Pd3Tl3S2 (P-3m1)
functional: DFT-r2SCAN
density: 7.40 g/cm³
energy above competing phases: 76 meV/atom
cohesive energy: 3.38 eV/atom
states at Fermi level: 0.60 per eV per atom

tetragonal Na4SrSeI4 (I-4)
functional: DFT-r2SCAN
energy of formation: -1.63 eV/atom

tetragonal Rb2MnICl3 (I4mm)
functional: r2SCAN+U+rVV10
density: 3.45 g/cm³
energy above competing phases: 5 meV/atom

hexagonal CsFeCrO4 (P63)
functional: DFT-PBE
volume: 18.8 Å³/atom

trigonal NaAg3Te2 (P321)
functional: r2SCAN+rVV10
computed least direct gap: 1.16 eV

cubic KCuNiF6 (F-43m)
functional: DFT-r2SCAN
density: 3.98 g/cm³
energy above competing phases: 2 meV/atom
cohesive energy: 3.87 eV/atom

V2Be3B (Cmcm)
functional: DFT-r2SCAN
computed band gap: 0.00 eV

monoclinic Co3FeO4 (P21)
functional: r2SCAN+U
energy of formation: -1.26 eV/atom

rhombohedral Li2Ni3MnO8 (R-3m)
functional: DFT-r2SCAN
largest atomic moment: 2.48 μB
magnetisation: 0.26 T
size of the spin polarisation at Fermi level: 64 %
lead of parallel spins over the best other order: -18 meV per magnetic atom

monoclinic Al5CrO6(OH)6 (Pm)
functional: r2SCAN+U
volume: 7.2 Å³/atom

tetragonal NaLiThTeO6 (P42/m)
functional: DFT-r2SCAN
energy of formation: -2.35 eV/atom

Cs2TlCl5 (P4/mmm)
functional: DFT-r2SCAN
volume: 37.1 Å³/atom
measured: Cs2TlCl5 (Pnma): volume = 32.49 Å³/atom (diffraction)

trigonal GaHfSe3 (P3m1)
functional: r2SCAN+rVV10
net moment: 0.00 μB/atom

cubic ReFe2Be20 (Fd-3m)
functional: DFT-r2SCAN
energy of formation: -0.06 eV/atom

rhombohedral CoHfF6 (R-3m)
functional: r2SCAN+U
computed band gap: 4.00 eV

tetragonal Ca5Ni2B4N6 (P4mm), no spin
functional: DFT-PBE
computed band gap: 0.00 eV

SrAs2S4 (P1)
functional: DFT-r2SCAN
density: 3.17 g/cm³
energy above competing phases: 48 meV/atom
cohesive energy: 3.55 eV/atom

LiIr2Al (Fm-3m)
functional: DFT-PBE
volume: 13.0 Å³/atom

monoclinic LaThI6 (Pm)
functional: r2SCAN+rVV10
energy of formation: -1.54 eV/atom

RbLi4F5 (I41/amd), compare: mixture
functional: DFT-PBEsol
volume in PBEsol: 10.98 Å³ per atom
formation energy in PBEsol: -2.855 eV per atom

tetragonal LuTiSi (P4/nmm)
functional: DFT-r2SCAN
volume: 19.4 Å³/atom

CsPt2Se3 (R-3m)
functional: DFT-PBE
net moment: 0.00 μB/atom

RbCuSb2Te4 (R3m)
functional: r2SCAN+rVV10
volume: 32.4 Å³/atom

rhombohedral Pb3CdCl8 (R-3m)
functional: vdW-DF3-opt2
density: 4.87 g/cm³
energy above competing phases: 84 meV/atom